First-principles data

When beta′-arsenic telluride is calculated with r²SCAN+rVV10, the calculated bandgap energy is 0.40 eV. Experimentally, As2Te3 (amorphous) has an optical gap of 0.83 eV (298 K, from (αħω)^1/2 extrapolation).
We ran r²SCAN+U on FeAsO4 in Cmcm and found that its calculated bandgap energy is 2.30 eV.
When WLu3Tl3O12 in R3, No. 146 is calculated with HSE06, the calculated bandgap energy is 3.20 eV.
When MoTeF12 in P21/m, No. 11 is calculated with G0W0 with spin-orbit coupling, the calculated bandgap energy is 8.13 eV.
We ran HSE06 on Na5WSbSe8 in Fdd2 and found that its calculated bandgap energy is 2.22 eV.
When MgAl2SiO6 in R3 is calculated with HSE06, the calculated bandgap energy is 7.96 eV.
We ran HSE06 on Nb11AgLi60O60 in P2/m, No. 10 and found that its calculated bandgap energy is 2.05 eV.
We ran r2SCAN on manganese antimonate (MnSb2O6) in P42/mnm, No. 136 and found that its calculated bandgap energy is 0.00 eV. Experiment gives MnSb2O6 (P321) a band gap of 1.78 eV (nanostructure, photoacoustic spectroscopy).
When AlBeZn3AsS4 in P21, No. 4 is calculated with r2SCAN, the calculated bandgap energy is 3.11 eV.
We ran r²SCAN+rVV10 on manganese ditelluride (MnTe2) in P-3m1, No. 164 and found that its calculated bandgap energy is 0.00 eV.
When Ba3PbBi4O12 in P1 is calculated with r2SCAN, the calculated bandgap energy is 0.38 eV.
When Al4Cu4TeS7 in Pm, No. 6 is calculated with SCAN, the calculated bandgap energy is 1.72 eV.